rev-vdW-DF2 predicts that SnGeSe2 [Pmc21] has an atomic volume of 25.4 Å³/atom.
DFT (LDA) gives the rhombohedral MgSnSSe(11-20) surface [R3m] (d_slab = 3.9 Å) a mean nearest-neighbour (NN) spacing of 2.484 Å, a slab thickness d between the centres of the outermost atoms of 2.035 Å and a minimum nearest-neighbour distance of 2.415 Å.
DFT (LDA) gives the (001) surface of B20 NiSi [P213] (4.5 Å film) (remark: doubtful: it includes the strain energy of another functional's geometry) a surface formation energy of 1.48 J m⁻².
DFT-PBEsol gives the tetragonal Cd2ZnS2Se(100) surface [I-4m2] (d_slab = 8.1 Å) an ionization energy of 5.72 eV.
LAK gives zinc-blende BeS a highest Gamma-point phonon wavenumber of the calculated cell of 664.5 1/cm.
SevenNet-l3i5 (machine-learned potential) gives a neutral missing Zn atom (site 5 of 6) in trigonal Zn6S5Se [P3m1] (36 atoms per supercell, pure elements as reference) a ΔEf of 3.12 eV.
LDA+U predicts that a two-dimensional (2D) nanosheet of tolbachite (CuCl2) (4-layer-thick film) has a largest local magnetic moment (spin contribution) of 0.511 μ_B.
DFT-PBEsol gives the monoclinic Co6Pd(100) surface [C2/m] (d_slab = 3.9 Å) a work function φ of 4.56 eV.
HSE06@PBE predicts that GeSiO4 [P21] has a calculated maximum gap around the Fermi energy of 6.104 eV and a calculated electronic gap between occupied and empty levels of 6.104 eV.
PET-OMAD-S (machine-learned potential) predicts that monoclinic Ge2SnN4 [Pm] has a heat of formation of -0.02 eV/atom.
MACE-MPA-0 (machine-learned potential) predicts that orthorhombic In2GaTe3 [Immm] has a bulk modulus B of 40 GPa.
DFT-PBEsol predicts that trigonal Ni6AuCu2Sn3 [P-3m1] has a unit-cell parameter a of 4.209 Å, a length of lattice vector c of 10.40 Å, a ρ_calc of 10.74 g/cc, a mean nearest-neighbour (NN) spacing of 2.539 Å and a minimum nearest-neighbour distance of 2.521 Å.
SevenNet-0+D3(BJ) (machine-learned potential) predicts that ZnSnO3 [C2/m] has a heat of formation of -1.64 eV/atom.
GFN1-xTB (tight binding) predicts that c-BAs has an atomic volume of 13.1 Å³/atom. Experiment gives BAs (F-43m) a volume of 13.63 Å³/atom (diffraction).
DFT-PBEsol gives a neutral missing Mg atom (site 2 of 2) in orthorhombic Li3Mg3Ag2 [Amm2] (periodic cell with 32 atoms) a N(E) within ~0.4 eV of EF of 0.345 states/eV per atom.
PBE+D3(BJ) gives monoclinic Mo3SSe4Te [Cm] (remark: doubtful) an electron effective mass of 0.58 m_0.
DFT-PBEsol gives cuprite (Cu2O) an atomic volume of 12.6 Å³/atom. Experimentally, it has a volume of 12.96 Å³/atom (diffraction).
DFT-PBEsol gives the (10-10) surface of Zn2SSe [P63mc] (10.1 Å film) an electron affinity (EA) of 3.93 eV.
DFT-PBE gives a Ga-on-Si substitution (site 2 of 3) in trigonal TaSi3C4 [P3m1] (site fraction 1/12) (remark: doubtful) a N(E) within ~0.4 eV of EF of 0.235 states/eV per atom.
PBE0@PBE gives the orthorhombic Na2LiGaAs2(110) surface [Cmce] (d_slab = 4.6 Å) a calculated energy band gap of 2.10 eV.
PBE+D3 predicts that the rhombohedral HgZnSeTe(11-20) surface [R3m] (d_slab = 6.5 Å) has an electron affinity (EA) of 4.25 eV.
Stillinger-Weber (force field) predicts that monoclinic Cd4ZnSe5 [Cm] has a G_VRH of 30.96 GPa, an isotropic Young's modulus in the Voigt–Reuss–Hill (VRH) scheme of 78.46 GPa, a highest Gamma-point phonon wavenumber of the calculated cell of 304.8 1/cm, a Voigt-Reuss-Hill Poisson ratio ν_VRH of 0.267, a polycrystalline P-wave velocity of 4.143 km/s and a S-wave velocity of the polycrystalline material of 2.336 km/s.
DFT (r2SCAN) gives a N-on-O substitution in cubic perovskite BaMoO3 [Pm-3m] (x_N = 4.17%) a unit-cell parameter a of 4.041 Å, a ⟨dNN⟩ (dopant site, 2-fold coordination) of 1.903 Å and a per-atom volume change ΔV/V0 of -0.044 %.
DFT (LDA) predicts that the ZnTe(110) surface (d_slab = 10.9 Å) has an electron affinity (EA) of 3.39 eV. Measurements on ZnTe (cubic, F-43m) find an electron affinity of 3.5 eV.
DFT-PBE predicts that the (10-10) surface of Ni2Ge3 [P-3m1] (7.0 Å film) has a mean nearest-neighbour (NN) spacing of 2.344 Å, a slab thickness d between the centres of the outermost atoms of 5.454 Å and a minimum nearest-neighbour distance of 2.287 Å.
DFT (LDA) predicts that a two-dimensional (2D) nanosheet of tetragonal WCrO6 [P4/n] (2-layer-thick film) (remark: doubtful: the gap is so narrow that the bands may be crossed or inverted) has a calculated Eg^dir of 0.018 eV.
PBE+D3(BJ) predicts that the rhombohedral LiAg(10-10) surface [R-3m] (d_slab = 6.8 Å) has a work function φ of 3.30 eV.
DFT-PBE predicts that a neutral S antisite on the W site in tetragonal WS3 [P4/ncc] (periodic cell with 32 atoms) has an average nearest-neighbor outward relaxation at the defect site of 0.177 Å and a greatest distance moved by any host atom of 0.418 Å.
DFT (LDA) predicts that a C-on-P substitution (next to 4 Mo and 2 W) in orthorhombic TaWMoP3 [Amm2] (x_C = 16.7%) has a N(E) within ~0.4 eV of EF of 0.384 states/eV per atom.
PBE+D3 gives the orthorhombic Ag2Se(001) surface [P212121] (d_slab = 15.4 Å) (remark: doubtful: it includes the strain energy of another functional's geometry) a surface formation energy of 0.73 J m⁻².
DFT-PBEsol gives a two-dimensional (2D) nanosheet of hexagonal WS2 [P63/mmc] (2-layer-thick film) a calculated Eg^dir of 1.881 eV. In experiments on bulk WS2 (P63/mmc), the smallest direct gap is 1.98 eV (300 K, A exciton transition energy, exciton binding not added).
PBE+D3 predicts that the rhombohedral PbCdS2(11-20) surface [R-3m] (d_slab = 6.0 Å) has an ionization energy of 4.56 eV.